Na2Hf2As2O (I4/mmm) by r2SCAN → cell volume per atom 20 Å³ per atom
TaOI2 (C2/m) by HSE06+D3 → cell volume per atom 26 Å³ per atom [observed: volume = 26.61 Å³/atom (293 K, diffraction)]
Y4B7C9 (Pm) by PBE → cell volume per atom 10 Å³ per atom
MnRhTe (F-43m) by r2SCAN+rVV10 → cell volume per atom 19 Å³ per atom
ZrB6 (Pm-3m) by r2SCAN → cell volume per atom 10 Å³ per atom
ZnBe2N2 (P-4m2) by r2SCAN → cell volume per atom 8 Å³ per atom
Mg3Cd4Pb5 (P4/mmm) by r2SCAN → cell volume per atom 25 Å³ per atom
SnBr4 (tin tetrabromide) (P21/c) by r2SCAN+rVV10 → cell volume per atom 35 Å³ per atom [observed: volume = 38.96 Å³/atom (diffraction)]
Lu2O3 (lutetia) (C2/m) by PBE → cell volume per atom 15 Å³ per atom [observed: Lu2O3 (I213): volume = 14.02 Å³/atom (diffraction)]
Na4Al2Si4O12(O2) (Fmm2) by r2SCAN → cell volume per atom 14 Å³ per atom
Cs2PbAc2S5 (R3m) by r2SCAN+rVV10 → cell volume per atom 33 Å³ per atom
ScSCl (Pmmn) by r2SCAN+rVV10 → cell volume per atom 23 Å³ per atom
rutile (titania) by r2SCAN → cell volume per atom 10 Å³ per atom [observed: volume = 10.41 Å³/atom (diffraction)]
Cs2WO2F4 (Cm) by HSE06+D3 → cell volume per atom 19 Å³ per atom
Zr2CuH2 (I4/mmm) by rev-vdW-DF2 → cell volume per atom 12 Å³ per atom
RbMg2Mn2As3 (P4mm) by r2SCAN+rVV10 → cell volume per atom 24 Å³ per atom
Pt2SeBr2 (I41/amd) by r2SCAN+rVV10 → cell volume per atom 33 Å³ per atom
Te18Cl2 (C2) by r2SCAN+D4 → cell volume per atom 34 Å³ per atom
WBe2C2 (P63/mmc) by r2SCAN → cell volume per atom 8 Å³ per atom
NO2 (nitrogen dioxide) (Im-3) by r2SCAN+D4 → cell volume per atom 18 Å³ per atom [observed: NO2 (P21/c): volume = 13.54 Å³/atom (228 K, diffraction)]
Nb2Br7F3 (P-1) by r2SCAN+rVV10 → cell volume per atom 29 Å³ per atom
MgNbSn (P4/nmm) by PBE → cell volume per atom 21 Å³ per atom
NaLi4F5 (C2/m) by r2SCAN → cell volume per atom 9 Å³ per atom
Ba3Bi2O6 (R-3) by PBE → cell volume per atom 22 Å³ per atom